Cu$_{2}$H$_{2}$OS (Pm), +1.6% (001) biaxial strain by MACE-MPA-0 (machine-learned potential) (remark: without LO-TO splitting) => highest phonon wavenumber at q = 0 (without LO–TO splitting) 3480 cm^-1
In2AlBi3 (P3m1, #156) by PBEsol => density ρ 6.821 g/cm^3, avg. NN distance r$_{NN}$ 2.826 angstrom, cell parameter a 4.666 angstrom, lattice constant c 11.41 angstrom, average distance from the Bi site to its first coordination shell 2.848 angstrom
Na$_{3}$Mn$_{6}$O$_{13}$ (C2/m) by PBE+U => maximum local spin moment 3.420 μ_B
MgZnSeTe (Pmm2), +0.5% (001) biaxial strain by WC => electron effective mass m* 0.13 m_0
Au$_{9}$Ag$_{2}$NiIn$_{3}$ (P3m1) by PBE => enthalpy of formation -0.03 eV per atom
HfSe2 (P21/c), +2% biaxial strain in the (100) plane by PBE => average volume per atom 24.4 Å3/atom
Sr$_{2}$CeSnO$_{6}$ (P4/mmm), at 6 gigapascals by PBEsol => average volume per atom 14.5 Å3/atom
NbTaCSi (R3m) by LDA => theoretical band-gap energy 0.00 eV
Zn2NCl (R3m), +2% biaxial strain in the (0001) plane, other dimensions held by PBE+D3(BJ) (remark: doubtful: the gap is so narrow that the bands may be crossed or inverted) => theoretical band-gap energy 0.07 eV [experiment: unstrained Zn2NCl (Pna21): band gap = 3.21 eV]
2H-LiNbS2 (P63/mmc), -1.2% uniaxial strain along [11-20] by GW (G₀W₀@PBE) => theoretical band-gap energy 1.07 eV
InGa$_{5}$P$_{3}$As$_{3}$ (Cm), -1.5% (001) biaxial strain by LDA => electron effective mass m* 0.09 m_0
SnGeN2 (Ima2) by r2SCAN => harmonic mean of the directional hole effective masses 0.584 m_0
wurtzite SnC (P6$_{3}$mc), wurtzite starting geometry by r2SCAN => energy relative to the P63mc phase -1.25 meV/atom
ordered Zr$_{0.25}$Ti$_{0.75}$O$_{2}$ (P2/m) by r2SCAN (remark: doubtful) => electron effective mass m* 0.89 m_0
TaNbMo$_{2}$P$_{4}$ (Imm2), +1.6% (100) biaxial strain by PBE => cell parameter a 3.236 angstrom, cell length b 13.28 angstrom, lattice constant c 5.771 angstrom, density ρ 7.895 g/cm^3, avg. NN distance r$_{NN}$ 2.500 angstrom, shortest Mo–X distance (X in the first shell) 2.482 angstrom
InS, isolated sheet by PBE0@PBE => theoretical direct gap E$_{g}$,dir 3.767 eV
Ti3Hf2C2N3 (Imm2), +2% biaxial strain in the (001) plane, other dimensions held by PBEsol => mean density of states in a window of roughly ±0.2 eV centred on E$_{F}$ 0.351 states/eV per atom
AuCuHgI$_{4}$ (P222) by optB88-vdW+U => electron effective mass m* 0.15 m_0
WS$_{2}$ (P6$_{3}$/mmc), +2.4% (0001) biaxial strain by GFN1-xTB (tight binding) => energy difference ΔE with respect to the unstrained lattice 13.94 meV/atom, average of the two in-plane principal stresses (tension taken as positive) 5.248 GPa
Ni$_{3}$TeO$_{6}$ (R3) by PET-OMat-S (machine-learned potential) => average volume per atom 10.7 Å3/atom [experiment: volume = 10.34 Å³/atom (diffraction)]
Pd$_{3}$Sn (P$\bar{6}$m2) by PBEsol => average electron speed at the Fermi level 3.936 10⁵ m/s
Mn$_{2}$Fe$_{3}$Co$_{3}$ (Pmm2) by MEAM (force field) (remark: without LO-TO splitting) => highest phonon wavenumber at q = 0 (without LO–TO splitting) 344 cm^-1
Ag$_{3}$SnP$_{7}$ (P2$_{1}$/m) by r2SCAN => cell parameter a 6.377 angstrom, cell length b 11.13 angstrom, lattice constant c 6.532 angstrom, density ρ 4.970 g/cm^3, avg. NN distance r$_{NN}$ 2.310 angstrom, angle β between the conventional lattice vectors a and c 108.3 ° [experiment: a = 6.36, b = 11.071, c = 6.518 Å (diffraction structure determination, on the paper's own axes)]
KLiTa2O6 (R3), -2.4% biaxial strain in the (0001) plane by PBE => (0001) out-of-plane strain 0.647 %